Simulation summary

Ag5 Ga4 In2 (C2/m, no. 12) | DFT-r2SCAN | number of electrons in occupied 4s states per Ga atom: 1.3 | centroid of the occupied Ga 4s PDOS (EF = 0): -6.16 eV | number of electrons in occupied 4p states per Ga atom: 2.2 | centroid of the occupied Ga 4p PDOS (EF = 0): -3.46 eV
La3AcO4Cl4 (Pmm2) | DFT-r2SCAN | mean Bader charge on lanthanum atoms: 2.13 e | mean Bader charge on actinium atoms: 2.26 e | mean Bader charge on oxygen atoms: -1.36 e | mean Bader charge on chlorine atoms: -0.80 e
Au1 In1 La1 (Imm2, no. 44) | DFT-r2SCAN | mean atomic volume: 25.9 A^3/atom [measured: Au1 In1 La1 (P-62m): volume = 24.79 Å³/atom (diffraction)]
Cl1 La4 O8 P1 (Pmn2₁, no. 31) | r²SCAN with spin–orbit coupling | valence-band spin splitting: 0.00 meV | spin splitting ΔCB: 0.00 meV
Ba6 Pd1 Pt2 (P3̄1m, no. 162) | r²SCAN+rVV10 | color coordinate L*: 70 | redness (a*): -5 | b* value: 18 | C*: 19
Ag1 Fe2 Pt3 (P4/mmm, no. 123) | DFT-r2SCAN | color coordinate L*: 82 | redness (a*): 0.00 | b* value: 1 | C*: 1
Ca3Au9Si2 (Pnnm) | DFT-r2SCAN | maximum ρλ over the transport axes: 28.2 ×10⁻¹⁶ Ω m²
Ba1 Na1 Nb1 S4 (P2₁/c, no. 14) | r²SCAN+rVV10 | unsigned quadrupole coupling constant (QCC) of Ba: 31.7 MHz | highest zero-field quadrupole resonance frequency of the Ba nuclei: 16.8 MHz | principal component of the electric field gradient at the niobium site: -2.09 ×10²¹ V/m² | EFG asymmetry parameter η at the Nb site: 0.92 | unsigned quadrupole coupling constant (QCC) of Nb: 16.2 MHz | highest zero-field quadrupole resonance frequency of the Nb nuclei: 2.50 MHz
Mg5 Zn1 (Amm2, no. 38) | DFT-r2SCAN | Zn-3d N(EF) per eV per Zn atom: 0.005
Cu1 Nb1 Si1 (I4/mmm, no. 139) | DFT-r2SCAN | stiffness matrix element C11: 304 GPa | stiffness matrix element C12: 140 GPa | stiffness matrix element C13: 134 GPa | stiffness matrix element C33: 326 GPa | stiffness matrix element C44: 110 GPa | stiffness matrix element C66: 169 GPa
Cs1 Cu2 La1 P2 (P3̄m1, no. 164) | DFT-r2SCAN | mean atomic volume: 23.4 A^3/atom
Br2 Cl1 K1 (Cm, no. 8) | r²SCAN+rVV10 | formation energy relative to the convex hull: 49 meV atom⁻¹ | cohesive energy per atom: 2.41 eV/atom | ρ: 3.07 g/cm^3
Hf1 Nb1 O12 P3 (R3c, no. 161) | DFT-r2SCAN | shear modulus μ: 41.7 GPa | elastic modulus: 109 GPa | Poisson's ratio: 0.31 | ρ: 3.69 g/cm^3 | K: 76.3 GPa | elastic anisotropy (universal index): 2.7
Ga2 Mg1 Ru1 Sc4 (R3̄m, no. 166) | DFT-r2SCAN | average atomic basin volume of scandium from Bader analysis: 12.2 Å3 | average atomic basin volume of magnesium from Bader analysis: 8.9 Å3 | average atomic basin volume of ruthenium from Bader analysis: 28.7 Å3 | average atomic basin volume of gallium from Bader analysis: 31.8 Å3
In1 Rh8 Sb2 (Immm, no. 71) | DFT-r2SCAN | number of electrons in occupied 4d states per Rh atom: 8.3 | centroid of the occupied Rh 4d PDOS (EF = 0): -2.42 eV | number of electrons in occupied 5s states per In atom: 1.1 | centroid of the occupied In 5s PDOS (EF = 0): -6.62 eV | number of electrons in occupied 5p states per In atom: 2.1 | centroid of the occupied In 5p PDOS (EF = 0): -3.60 eV
α-cristobalite SiO₂ (P4₁2₁2, no. 92) | DFT-r2SCAN | bulk-to-shear modulus ratio: 0.35 | longitudinal speed of sound: 5.56 km s⁻¹ | sound velocity vT (shear mode): 4.29 km s⁻¹ | average sound velocity: 4.58 km s⁻¹ | Debye temperature: 561 K | theoretical minimum κL: 1.3 W/m-K [measured: Debye temperature = 475 K (cristobalite, low-temperature limit); SiO2 (C2/c): mean speed of sound = 5.042 km/s (measured elastic constants); SiO2 (amorphous): transverse speed of sound = 3700 m/s, or 3.7 km/s; SiO2 (amorphous, fused quartz): longitudinal speed of sound = 5968 m/s]
BaLaF6 (P-1) | DFT-r2SCAN | calculated direct band gap: 1.42 eV
Hf1 La2 N4 Y1 (P2/m, no. 10) | DFT-r2SCAN | mean atomic volume: 15.3 A^3/atom
C₁₆H₁₃NO (P1̄, no. 2) | r²SCAN+rVV10 | mean atomic volume: 9.1 A^3/atom
C2 Si1 Sn1 Ti4 (P6̄m2, no. 187) | DFT-r2SCAN | mean imaginary part of the interband dielectric function from 800 to 2500 nm: 26
Ag4 Ca1 Ga2 Mg1 (R3̄m, no. 166) | DFT-r2SCAN | NN Mg–Ag separation: 2.63 Å | NN Ag–Ga separation: 2.71 Å | NN Ca–Ag separation: 3.05 Å
TiTa2Rh9 (P4/mmm) | DFT-r2SCAN | mean Bader charge on titanium atoms: 1.56 e | mean Bader charge on tantalum atoms: 1.60 e | mean Bader charge on rhodium atoms: -0.53 e
NiAlCrO4 (P4122) | r²SCAN+U | magnetic moment per atom: 0.00 μB per atom
Al1 Au1 Se2 (Ibam, no. 72) | r²SCAN+rVV10 | principal component of the electric field gradient at the aluminum site: 0.93 ×10²¹ V/m² | EFG asymmetry parameter η at the Al site: 0.78 | unsigned quadrupole coupling constant (QCC) of Al: 3.29 MHz | highest zero-field quadrupole resonance frequency of the Al nuclei: 0.903 MHz | principal component of the electric field gradient at the selenium site: 8.31 ×10²¹ V/m² | EFG asymmetry parameter η at the Se site: 0.50